Computed values

According to LAK, rock-salt InN (space group Fm-3m) has a volume of 13 Å³/atom. Measurements on InN (P63mc) find a volume of 15.39 Å³/atom (diffraction).

According to DFT-PBEsol, In4Ga3Sb7 (space group R3m) (ordered R3m structure with 14% unlike-atom pairs) has a volume of 32 Å³/atom.

According to MACE-MPA-0 (machine-learned potential), ordered Sn0.4Si0.6C (space group R3m) has a volume of 13 Å³/atom.

At the DFT (LDA) level, GeSb2SeTe3 (space group Cm) ((010) in-plane biaxial strain of -3%) shows a volume of 27 Å³/atom.

According to MACE-MPA-0 (machine-learned potential), zinc-blende FeN (space group F-43m) (at 6 GPa) has a volume of 9 Å³/atom. When FeN (F-43m) at ambient pressure is measured, the volume is 9.99 Å³/atom (diffraction).

At the DFT-PBEsol level, Y3Ge6N11 (space group P4bm) shows a volume of 13 Å³/atom.

According to DFT (LDA), HfV2W3 (space group Cmmm) has a volume of 15 Å³/atom.

According to DFT (LDA), Mn6AgZnN2 (space group P4/mmm) has a volume of 10 Å³/atom.

According to DFT-PBEsol, TiSiC2 (space group P63mc) (under uniaxial strain of +1.6% in the [0001] direction) has a volume of 12 Å³/atom.

At the PET-OMat-S (machine-learned potential) level, Ni2CuSn (space group P4/mmm) (ordered P4/mmm structure with 33% unlike-atom pairs) shows a volume of 13 Å³/atom. Experimentally, Ni2CuSn (Fm-3m) has a volume of 13.05 Å³/atom (diffraction).

According to MACE-MPA-0 (machine-learned potential), Sr2BiNbO6 (space group P4/mmm) has a volume of 16 Å³/atom.

At the MACE-MPA-0 (machine-learned potential) level, Sn3PO4F3 (space group R3) shows a volume of 19 Å³/atom. Experiment gives Sn3PO4F3 (R3) a volume of 17.34 Å³/atom (diffraction).